Simulation summary

We ran r2SCAN+D3(BJ) on ScSeF [C2/m] (remark: without LO-TO splitting) and found that its top zone-centre optical mode is 391 1/cm. As measured, GeO2 (rutile structure, P42/mnm) has a bulk modulus of 257.6 GPa (298 K, adiabatic). We ran PET-OMAD-S (machine-learned potential) on alpha-cristobalite GeO2 [P41212] and found that its bulk modulus B is 19 GPa. When CsRb2KH4 [Cmmm] is calculated with hybrid DFT (HSE06), the heat of formation is -0.18 eV per atom. When tetragonal SiS2 [I-42d] ((110) in-plane biaxial strain of +1.6%, no out-of-plane cell relaxation) is calculated with SOGGA11, the energy difference ΔE with respect to the unstrained lattice is 1.936 meV per atom and the mean in-plane stress (negative in compression) is 0.992 GPa. We ran DFT (r2SCAN) on Pt2CdAl [P4/mmm] (on the lattice of Pt2CdZn) and found that its ab-plane electron-phonon resistivity at 300 K is 6.292 μΩ·cm, its phonon contribution to the c-axis resistivity at 300 K is 4.921 μΩ·cm, its λ is 0.243 and its average distance an electron travels between collisions at 300 K is 27.79 nm. We ran DFT (LDA) on BaCuGe3 [I4mm] and found that its D(E) averaged from about 0.4 eV below to about 0.4 eV above E_F is 0.267 states/eV per atom. When Sr2CuPbTe4 [P2/m] is calculated with DFT-PBEsol, the bulk modulus B is 35 GPa. We ran WC on Rb3LaI6 [C2/m] (remark: doubtful: it includes the strain energy of another functional's geometry) and found that its heat of formation is -1.67 eV per atom. We ran rVV10 on ZrGeS3Te [P3m1] (constrained to the ZrSnS3Te lattice) and found that its D(E) averaged from about 0.2 eV below to about 0.2 eV above E_F is 0.214 states/eV per atom. When Rb6Au4BrCl [I4/mmm] is calculated with DFT (r2SCAN), the density is 5.767 g/cm^3, the average distance from each atom to its closest neighbor is 3.510 angstrom, the unit-cell parameter a is 5.745 angstrom, the lattice parameter c is 24.71 angstrom and the mean first-shell distance at the Rb site is 3.713 angstrom. We ran optB86b-vdW on Mg2NiAu4 [I4/mmm] and found that its heat of formation is -0.34 eV per atom. We ran HSE03 on Sc3In3GaN7 [R3m] (+1% biaxial strain in the (0001) plane) and found that its theoretical E_g (direct) is 1.864 eV. We ran DFT (r2SCAN) on AuIn5S4Se4 [P-42m] and found that its theoretical E_g (direct) is 0.593 eV. We ran PET-MAD-S 1.6 (machine-learned potential) on PdAuCuSn [P-1] and found that its frequency of the highest optical mode at Γ in the computed cell is 183.0 1/cm. When In5AlP4As2 [P3m1] is calculated with r2SCAN50, the theoretical energy band gap is 3.68 eV. We ran BEEF-vdW on Cu3Au-type VIr3 and found that its D(E) averaged from about 0.2 eV below to about 0.2 eV above E_F is 0.578 states/eV per atom and its average v_F is 4.577 10⁵ m/s. When Zr3TiSe8 [Cm] is calculated with hybrid DFT (HSE06), the heat of formation is -1.38 eV per atom. We ran r2SCAN50 on Cd5Hg3S8 [P3m1] and found that its theoretical energy band gap is 3.67 eV. In the lab, unstrained MoTe2 (P63/mmc) shows a thermal conductivity of 19 W/(m K) (single crystal, in the basal plane, 300 K, beam-offset TDTR). We ran r2SCAN+rVV10 on 2H-MoTe2 [P63/mmc] (ε_[11-20] = -1%, uniaxial) and found that its lowest optical phonon frequency at Γ (imaginary shown as negative) is 23.54 1/cm, its direction-averaged lattice contribution to the thermal conductivity at 300 K is 18.69 W m-1 K-1, its lattice thermal conductivity perpendicular to the c axis at 300 K is 26.86 W m-1 K-1 and its direction-averaged lattice contribution to the thermal conductivity at 300 K with every element isotopically pure is 20.00 W m-1 K-1. When OsNi5 [Cmmm] is calculated with MACE-MPA-0 (machine-learned potential) (remark: without LO-TO splitting), the top zone-centre optical mode is 242 1/cm. We ran PBEsol+D3 on BaSr2Sb2 [P-3m1] and found that its heat of formation is -1.12 eV per atom. When Cs3RbTe2 [P-4m2] (-0.75% biaxial strain in the (001) plane) is calculated with DFT (LDA), the energy difference ΔE with respect to the unstrained lattice is 0.380 meV per atom and the mean in-plane stress (negative in compression) is -0.149 GPa. When W2P3 [P-6m2] is calculated with RPA@r2SCAN, the heat of formation is -0.37 eV per atom. When Ga4C3 [R-3m] (-0.8% (0001) biaxial strain) is calculated with GW (G0W0@r2SCAN), the theoretical E_g (direct) is 2.118 eV. We ran DFT (r2SCAN) on rutile-type IrO2 (ε_[001] = +1.5%, uniaxial) and found that its average transverse strain is -0.486 %. We ran HSE06+D3(BJ) on Bi3SbO4F4 [Cm] and found that its lowest optical phonon frequency at Γ (imaginary shown as negative) is 40.37 1/cm. We ran DFT-PBEsol on CsNaLiF3 [I4mm] and found that its one-third of the trace of the high-frequency dielectric tensor is 2.277, its polarization-averaged long-wavelength refractive index is 1.509 and its birefringence Δn (n_e − n_o) is -0.004. We ran DFT (r2SCAN) on CsRbCd2P2 [P4mm] (remark: without LO-TO splitting) and found that its top zone-centre optical mode is 246 1/cm. When SrCu2O2 [I41/amd] (ε_[110] = -1.6%, uniaxial) is calculated with r2SCAN+D4 (remark: without LO-TO splitting), the top zone-centre optical mode is 614 1/cm. When wurtzite InN [P63mc] (+1.5% shear strain between [1-100] and [0001]) is calculated with GFN1-xTB (tight binding), the energy difference ΔE with respect to the unstrained lattice is 0.280 meV per atom and the tangential stress is 0.345 GPa. When CaY4 [I4/m] is calculated with DFT-PBEsol, the product of resistivity and electron mean free path in the ab plane is 15.95 10⁻¹⁶ Ω m², the product of resistivity and electron mean free path along the c direction is 9.994 10⁻¹⁶ Ω m², the ν_H is 0.265, the polycrystalline longitudinal sound velocity is 3.881 km s⁻¹, the transverse sound velocity v_t of the polycrystalline aggregate is 2.196 km s⁻¹ and the Debye temperature from elastic wave velocities is 228.9 K. When IrPt2Al3 [Cmmm] is calculated with DFT (LDA) (remark: doubtful: it includes the strain energy of another functional's geometry), the heat of formation is -0.92 eV per atom.